First-principles data

When LiI (Fm-3m) is measured, the band gap is 6.1 eV (rock salt, mostly low-temperature values). LiI (Fm3̄m, #225) was studied in HSE06, where its calculated min. direct gap equals 5.35 eV.
TiV10RuSi4 (I-42m) was studied in r2SCAN, where its formation energy equals -0.55 eV atom⁻¹.
NaCs₂P₃O₉ (P2₁3, #198) was studied in r2SCAN, where its theoretical density equals 3.30 g cm⁻³, its decomposition energy ΔEd (compound minus competing phases) equals 19 meV atom⁻¹ and its E_coh equals 4.96 eV atom⁻¹.
Within r2SCAN+rVV10, PtSiS (Pbca, #61) is found to have a magnetization M of 0.00 μB per atom.
Within r2SCAN+rVV10, ZnB₂Se₄ (Pban, #50) is found to have a magnetization M of 0.00 μB per atom.
Within r2SCAN+D4, the (101̄4) face of Hf₂C (R3̄m, #166) is found to have a work function Φ of 3.73 eV.
When CuLaO2 (R-3m) is measured, the volume is 18.10 Å³/atom (diffraction). delafossite CuLaO₂ (R3̄m, #166) was studied in HSEsol, where its mean atomic volume equals 17.6 Å3/atom.
BeAlSiO3N (Pca21) was studied in r2SCAN, where its shear modulus G equals 78 GPa and its Young's modulus equals 187 GPa.